compound; space group; system; method; remark; result; experimental value
Y6O; P-31m; on the lattice of Sc6O; PBEsol; -; "resistivity from phonons at 300 K (in the basal plane) 98.30 μΩ cm; resistivity from phonons at 300 K (along c) 67.48 μΩ cm; electron-phonon coupling constant λ 0.841; electrons' mean free path at 300 K 1.678 nm"; -
Ni₂O₆SbSc; R3, No. 146; (112̄0)-plane biaxial strain: -1.5%; r2SCAN; not the ground state; "largest spin moment on one atom 1.672 μB; energy relative to the unstrained cell 4.862 meV/atom; mean in-plane stress, positive in tension -4.873 GPa"; unstrained Ni2O6SbSc (R3): ordered moment = 1.72 μB (for Ni, 4 K, neutron powder diffraction)
InN₆Sc₅; P3̄m1, No. 164; -; HSE06; -; mean electron mass 0.38 electron masses; -
LiYTeSe; R3m; -; SevenNet-0+D3(BJ) (machine-learned potential); -; volume 24 Å³ per atom; -
SnS₂ (tin disulfide); I4/mcm, No. 140; -; LDA; -; energy of formation -0.3 eV per atom; SnS2 (P-3m1): formation enthalpy = -154 kJ/mol (298 K)
Cu3Au-type Pd₃Sn; -; (111)-plane biaxial strain: +1.5%; HSE06; -; computed band gap 0.0 eV; -
LaOBr (lanthanum oxybromide); P4/nmm, No. 129; under an applied pressure of 1.5 GPa; r²SCAN+D3(BJ)-ATM; -; volume 21 Å³ per atom; LaOBr (P4/nmm) at ambient pressure: volume = 21.31 Å³/atom (diffraction)
Al₃Au₂Zn; P4/mmm, No. 123; -; BLYP; -; volume 18 Å³ per atom; -
BiGe₂SbSe₆; R3, No. 146; -; LDA; -; "shear modulus (Hill average) 18.23 GPa; Young's modulus (Hill average) 46.45 GPa; highest zone-centre vibration of the computed cell 313.4 cm⁻¹; Poisson's ratio (Hill average) 0.274"; -
InNaS₂; R3̄m, No. 166; -; r2SCAN; -; volume 21 Å³ per atom; volume = 20.76 Å³/atom (diffraction)
I₃K₂Na; C2/m, No. 12; -; r2SCAN; -; volume 41 Å³ per atom; -
Ag₂SbTi; P4/mmm, No. 123; -; PBEsol; -; resistivity at 300 K 22 μΩ cm; -
NbPtTa; Fmmm, No. 69; -; PBEsol; -; volume 17 Å³ per atom; -
MgCd2S3; Immm; +1.5% shear strain between [010] and [001]; HSE06; -; computed band gap 1.6 eV; -
Ge₂NiZr; P4/nmm, No. 129; -; LDA (VWN); -; computed band gap 0.0 eV; -
ordered Mg₀.₇₅Cd₀.₂₅Te; P4̄3m, No. 215; -; PBEsol; -; static permittivity 9; -